Simulation summary

According to HSEsol, rubidium thorium selenide (RbTh2Se6) (space group No. 71) has a net magnetic moment μ of 0.00 μB per atom.
According to PBE, LiGeBO4 (space group No. 82) has a net magnetic moment μ of 0.00 μB per atom.
At the r2SCAN level, GdNi3 (space group R-3m) shows a net magnetic moment μ of 1.64 μB per atom. As measured, it has a saturation moment per atom of 1.655 μB (polycrystal, 2 K, SQUID hysteresis loops).
According to r2SCAN, VSbO4 (space group No. 65) has a net magnetic moment μ of 0.00 μB per atom.
At the r2SCAN+rVV10 level, Ta3PoI7 (space group No. 156) shows a net magnetic moment μ of 0.00 μB per atom.
According to r2SCAN+rVV10, zinc indium selenide (ZnIn2Se4) (space group No. 111) has a net magnetic moment μ of 0.00 μB per atom.
At the r2SCAN+rVV10 level, CsAuIBr2 (space group No. 139) shows a net magnetic moment μ of 0.00 μB per atom.
According to r2SCAN, intermetallic Lu4Sc2Ru2Al (space group No. 71) has a net magnetic moment μ of 0.00 μB per atom.
According to r2SCAN, ScCrO2(OH)2 (space group No. 9) (remark: the magnetic order is undecided) has a net magnetic moment μ of 0.38 μB per atom.
According to PBEsol, thorium titanium oxide (ThTi2O6) (space group No. 12) has a net magnetic moment μ of 0.00 μB per atom.
According to r2SCAN+rVV10, Sb2O3 (space group No. 36) has a net magnetic moment μ of 0.00 μB per atom.
According to r2SCAN, YCrB4 (space group Pbam) has a net magnetic moment μ of 0.00 μB per atom.
At the r2SCAN level, CsInF3 (space group Fm-3m) shows a net magnetic moment μ of 0.00 μB per atom.
According to r2SCAN+rVV10, CoAlO4H2 (space group No. 166) has a net magnetic moment μ of 0.00 μB per atom.
According to r2SCAN, intermetallic Zr2Ir2Sn (space group No. 127) has a net magnetic moment μ of 0.00 μB per atom.
According to PBE, intermetallic GdScCu4 (space group No. 51) has a net magnetic moment μ of 0.00 μB per atom.
According to r2SCAN+U, gallium chromium tungsten oxide (GaCr2WO8) (space group No. 44) (remark: the magnetic order is undecided) has a net magnetic moment μ of 0.42 μB per atom.
According to r2SCAN+rVV10, Be2AsO2 (space group P3) has a net magnetic moment μ of 0.00 μB per atom.
According to r2SCAN, SrMnSbF (space group No. 129) has a net magnetic moment μ of 0.00 μB per atom.
At the r2SCAN level, EuRuIrAs2 (space group P4/nmm) shows a net magnetic moment μ of 0.00 μB per atom.
According to r2SCAN, TlPaF6 (space group R-3m) has a net magnetic moment μ of 0.00 μB per atom.
According to r2SCAN+U, lithium vanadium oxide (Li5V3O8) (space group No. 19) has a net magnetic moment μ of 0.00 μB per atom.
At the r2SCAN+U+rVV10 level, cobalt technetium chloride (CoTcCl6) (space group No. 146) shows a net magnetic moment μ of 0.00 μB per atom.
According to PBE, cerium vanadium oxide (CeVO3) (space group No. 62) has a net magnetic moment μ of 0.60 μB per atom.